Calculated properties

In4Ga3P6As (No. 160)
functional: GW (G0W0 from PBEsol)
computed widest gap near the Fermi level: 0.828 eV
computed gap between filled and empty levels: 0.828 eV

Th2N2S (No. 164), (11-20) facet, thickness t = 12.0 Å
functional: HSE06
mean distance to the nearest neighbour: 2.427 Å
distance between the film's outermost nuclei: 10.03 Å
shortest distance between two atoms: 2.223 Å

AuAgIn (No. 129)
functional: PBEsol
density of states within about 0.2 eV of the Fermi level: 0.334 states/eV per atom

PbTe (No. 194)
functional: N12
volume: 34.7 Å³/atom
observed: PbTe (Fm-3m): volume 33.90 Å³/atom (diffraction)

TaNb3Mo (No. 2)
functional: PBEsol
remark: without LO-TO splitting
highest zone-center phonon: 222 cm-1

Mg5Ni3O8 (No. 166), neutral Mg vacancy (V_Mg) (site 2 of 3), supercell size: 32 atoms
functional: TASK
net spin moment of the cell: 14 μB
largest spin moment on one atom: 1.774 μB

K2Ca2SbBi (P4mm), Te substituting for Bi, 1 in 4
functional: r²SCAN
lattice constant a: 5.323 Å
lattice constant c: 8.428 Å
mean distance from the doped site to its 9 nearest neighbours: 3.680 Å
change in volume per atom: -0.379 %

Mg4Nb2O9 (P-3c1)
functional: PBEsol
computed band gap: 3.67 eV

Pd6Sn2P (No. 157), neutral Pd vacancy (V_Pd) (10-fold site), supercell size: 27 atoms
functional: rev-vdW-DF2
density of states within about 0.4 eV of the Fermi level: 0.296 states/eV per atom

CaAu3Sn3 (P21/m)
functional: PET-MAD-S 1.6 (machine-learned potential)
bulk modulus: 50 GPa

Hf3ZrS7Te (No. 156), P substitutional on S (P_S) (site 4 of 7), 1 out of 28
functional: HSE06+D3(BJ)
substitution energy: 3.08 eV

Fe3Co4Si (No. 139), neutral Si vacancy (V_Si), pure-element reservoirs, 32-atom supercell
functional: PBEsol
remark: doubtful
formation energy: 3.07 eV